| Compound | Symmetry | System | Theory | Volume [Å³/atom] | lab value |
|---|---|---|---|---|---|
| PdPt3Ge2Si2 | Pm | -1.2% biaxial strain in the (001) plane | MACE-MPA-0 (machine-learned potential) | 16 | - |
| Cs2AgBiBr6 | Fm-3m | biaxial ε∥ = -2.4%, (001) plane | GGA-PBEsol | 34 | - |
| PbBi2SnO6 | R32 | - | PET-OMAD-S (machine-learned potential) | 17 | - |
| TiHf2O6 | C222 | - | r²SCAN | 23 | - |
| IrCo9Al2 | P-3m1 | under 2.5 GPa pressure | GGA-PBEsol | 11 | - |
| SbTe4 | P4/mcc | +2.4% biaxial strain in the (001) plane | PET-OMat-S (machine-learned potential) | 36 | - |
| PdCoOSe | R3m | +0.75% axial strain in the [0001] direction | CHGNet 0.3.0 (machine-learned potential) | 15 | - |
| CrPbO4 | Cmmm | biaxial ε∥ = -0.5%, (001) plane | GGA-PBEsol | 12 | unstrained CrPbO4 (P21/c): volume 14.62 Å³/atom (diffraction) |
| Cd2ZnS3 | Imm2 | - | PET-OMAD-S+D3(BJ) (machine-learned potential) | 22 | - |
| MgGeN2 | R3m | at 12 GPa | PET-OMat-S (machine-learned potential) | 11 | - |
| Cu2PbP2Cl2 | Fmm2 | - | GGA-PBE | 23 | - |
| In6WO12 | R-3 | +0.5% axial strain in the [1-100] direction | GGA-PBEsol | 12 | unstrained In6WO12 (R-3): volume 12.19 Å³/atom (diffraction) |
| Pb2Si3C3Sn2 | R3m | under 8 GPa pressure | DFT-LDA | 16 | - |
| ordered Cd0.75Zn0.25Se | Pm | - | r²SCAN | 27 | - |
| LaAgPb5 | P4/mmm | biaxial ε∥ = +1.5%, (001) plane | PET-OMAD-S (machine-learned potential) | 29 | - |
| GeSi3O8 | C2 | - | MACE-MPA-0+D3(BJ) (machine-learned potential) | 14 | - |